First-principles data

- (110) Sn5Ba3 surface (Cmcm): r2SCAN work function Φ 2.93 eV
- Ag6SiO8S (I41/amd), S-site P: the study of a defect (r²SCAN, against HSE06's band edges) ΔEf of the defect at midgap under optimal growth conditions for its formation 0.40 eV, ΔHf of the defect at EF = E_VBM + Eg/2 on its energetically preferred site, in its most favorable growth limit 0.40 eV
- Al4Fe3Mn (P4/mmm): r2SCAN incompressibility 131 GPa
- V2TiO4 (P-1): r²SCAN+U average volume per atom 10.7 Å3/atom
- NiZnTe3O8 (C2): HSE06 formation energy from the elements -1.16 eV per atom
- BeHg3Se4 (I-42m), interstitial Zn atom: r²SCAN+rVV10 Δμ_tot of the cell upon incorporation of a single Zn atom 0.00 μ_B
- FeNbO4 (iron(III) niobate) (C2/m): r2SCAN net spin moment 0.00 Bohr magnetons per atom
- ZnCd2Hg2Se5 (I-4m2): G0W0 with spin-orbit coupling theoretical band gap 0.63 eV
- Cu3TaTe4 (copper tantalum telluride) (P-43m): HSE06 theoretical band gap 1.73 eV
- RhSr4O6 (R-3c): r2SCAN (remark: the magnetic order is undecided) largest atomic magnetic moment 0.52 μ_B, μ0M 0.07 T, energy by which FM order is favored over the best competing order 0.0 meV per magnetic atom [lab value: ordered moment = 0.66 μB (for Rh, at 3 K, by neutron diffraction, on a polycrystal)]
- cubic perovskite cesium calcium bromide: r²SCAN+rVV10 average volume per atom 36.2 Å3/atom
- Mg3Pt4Ga (R3): r2SCAN formation energy from the elements -0.76 eV per atom
- AgKS (Pnma): HSE06 theoretical direct gap Eg^dir 3.24 eV, theoretical Eg (with SOC) 3.18 eV
- Be2Nd2SiO7 (P-421m): r2SCAN average volume per atom 11.3 Å3/atom [lab value: volume = 11.31 Å³/atom (diffraction)]
- (10-10) BiSc2Se surface (P-6m2): r2SCAN surface energy per unit area 0.76 J/m^2
- Sc2PCl2 (P-3m1): r²SCAN+rVV10 formation energy from the elements -2.16 eV per atom